Calculated properties

GGA-PBE run on MgPbB4C4 in P2/m finished: atomic volume = 11.2 Å³ per atom
SCAN run on spinel tin nitride in No. 227 finished: atomic volume = 13.2 Å³ per atom
GGA-PBE run on NaI in Fm-3m, +0.5% biaxial strain in the (111) plane finished: atomic volume = 35.6 Å³ per atom; vs experimental value: unstrained NaI (Fm-3m): volume = 33.90 Å³/atom (diffraction)
PET-OMAD-S+D3(BJ) (machine-learned potential) run on Ba₂BiTaO₆ in No. 148 finished: atomic volume = 15.3 Å³ per atom
GGA-PBE run on rock-salt indium nitride in No. 225 finished: atomic volume = 13.3 Å³ per atom; vs experimental value: InN (P63mc): volume = 15.39 Å³/atom (diffraction)
MACE-MPA-0 (machine-learned potential) run on CuCr₄AlTe₈ in No. 216, -2.4% uniaxial strain along [110] finished: atomic volume = 26.3 Å³ per atom
AM05 run on zinc-blende gallium antimonide in No. 216 finished: atomic volume = 29.3 Å³ per atom
GGA-PBE run on filled skutterudite LaFe₄P₁₂ finished: atomic volume = 14.1 Å³ per atom; vs experimental value: volume = 14.13 Å³/atom (diffraction)
GGA-PBE run on Hf₅Ge₃ in No. 193 finished: atomic volume = 19.3 Å³ per atom
GGA-PBEsol run on PdMnTe₂Se₂ in No. 10 finished: atomic volume = 21.8 Å³ per atom
GGA-PBEsol run on TaW₂N₃ in No. 38, +3% biaxial strain in the (100) plane finished: atomic volume = 10.7 Å³ per atom
SevenNet-l3i5+D3(BJ) (machine-learned potential) run on BiSb₃Te₆ in No. 160, +1% uniaxial strain along [1-100] finished: atomic volume = 32.0 Å³ per atom
GGA-PBE run on TiCoPtAl in No. 47, -0.8% biaxial strain in the (001) plane finished: atomic volume = 14.0 Å³ per atom
MACE-MPA-0 (machine-learned potential) run on SmSbTe in No. 129 finished: atomic volume = 29.5 Å³ per atom
PET-OMat-S (machine-learned potential) run on HfGeTi₂O₈ in No. 89, at 5 GPa finished: atomic volume = 9.9 Å³ per atom
SevenNet-0 (machine-learned potential) run on ReSTe in No. 216, +1.5% biaxial strain in the (001) plane finished: atomic volume = 23.0 Å³ per atom; vs experimental value: unstrained ReSTe (F-43m): volume = 21.19 Å³/atom (diffraction)